DFT results

* Ni8Nb (space group I4/mmm, #139), (100) slab, film thickness 7.5 Å: HSE computed E_gap 0.00 eV
* lanthanum scandate (LaScO3) (space group P2_1/m, #11), (001) slab, film thickness 6.4 Å: HSE computed E_gap 4.62 eV; vs experimental value: bulk LaScO3 (Pnma): band gap = 6.0 eV (onset of optical conductivity)
* Sn2InY2 (space group P4/mbm, #127): r2SCAN+D3(BJ)-ATM computed E_gap 0.00 eV
* V4N2PAs (space group P-6m2, #187), (11-20) slab, film thickness 4.5 Å: r²SCAN computed E_gap 0.00 eV
* B2CS (space group I-42d, #122), (110) slab, film thickness 10.2 Å: HSEsol computed E_gap 1.45 eV
* ScZrTaO6 (space group P42nm), (100) surface, 7.2 Å film: HSE computed E_gap 5.05 eV
* Sc4N2Se3 (space group C2/m), (010) surface, 7.3 Å film: GGA-PBEsol computed E_gap 1.38 eV
* Cu4NiIr (space group P4/mmm, #123), (101) slab, film thickness 10.1 Å: HSE computed E_gap 0.00 eV
* BeGeN2 (space group I-42d), (110) surface, 8.9 Å film: HSE12 computed E_gap 3.83 eV; vs experimental value: bulk BeGeN2 (Pmc21): band gap = 4.9 eV (powder, diffuse reflectance)
* VZrSe4 (space group P2_1, #4): HSE computed E_gap 0.00 eV
* uranyl chloride (UO2Cl2) (space group R-3m, #166): HISS+SOC computed E_gap 4.68 eV
* Ti2NbSb (space group P4/mmm), (110) surface, 7.3 Å film: r2SCAN+SOC computed E_gap 0.00 eV